With AMSET without the carriers' screening of phonons (r²SCAN's bands fitted to HSE06's, with spin-orbit coupling), we obtain for CaSnTe₂ (P4/nmm, #129) (temperature: 300, bands: hse06, carriers: holes, doping: 19) a hole mobility at 300 K (AMSET) of 322 cm²/(V s), a second-best-axis μ_p at 300 K computed with AMSET of 481 cm²/(V s), a fraction of hole scattering due to polar phonons in the pure crystal at 300 K of 97 %, a 1/τ_POP (holes, pure crystal, 300 K) of 53.3 per ps, an AMSET-calculated mobility at 300 K for a hole concentration of 10¹⁹ cm⁻³ of 307 cm²/(V s) and an AMSET-predicted p-type electrical conductivity at a carrier density of 10¹⁹ cm⁻³ and T = 300 K of 491 S/cm.
With r2SCAN meta-GGA, we obtain for the (102) surface of La2Si2P5H (P21) a surface energy of 0.64 J m⁻².
Calculations on BaS₈ (C2, #5) with r2SCAN meta-GGA yield a volume of 29.1 Å^3/atom.
With r2SCAN meta-GGA, we obtain for Hf (Im-3m) a density ρ of 13.38 g cm⁻³, a cohesive energy per atom of 6.15 eV atom⁻¹ and a DOS at the Fermi level of 1.787 per eV per atom. In the lab, Hf (Im-3m) shows a density of 12.61 g/cm³ (bcc, 2273 K). In the lab, Hf (P63/mmc) shows a cohesive energy of 619 kJ/mol (0 K).
With r2SCAN meta-GGA, we obtain for the (001) surface of monoclinic BaBiO3 (C2/m) an E_vac − E_F of 3.04 eV.
Calculations on Li4Bi2O (Cmmm) with vdW-DF3-opt2 yield a net magnetic moment μ of 0.00 Bohr magnetons per atom.
With Boltzmann equation in the hybrid HSE06, we obtain for HfSiO4 (I41/amd) (temperature: 300) a mean phonon thermal conductivity at 300 K from Boltzmann transport with the HSE06 hybrid functional of 19.92 W/mK, a HSE06 lattice thermal conductivity along the least conductive direction at 300 K of 18.8 W/mK, a HSE06 Boltzmann-transport lattice thermal conductivity anisotropy (highest/lowest direction) at 300 K of 1.17 and a mean ratio of phonon linewidth to phonon frequency at 300 K from the Boltzmann equation with HSE06 force constants of 1.00 %. Experimentally, it has a thermal conductivity of 13.3 W/(m K) (polycrystal, 97.6% dense, 303 K, laser flash and hot disk).
With r²SCAN, static, by perturbation theory, we obtain for SnP₂S₆ (Cc, #9) a largest static nonlinear optical coefficient d for parallel polarisations of 33.49 pm/V and a powder average of the second-order non-linear coefficient d at zero frequency of 21.61 pm/V.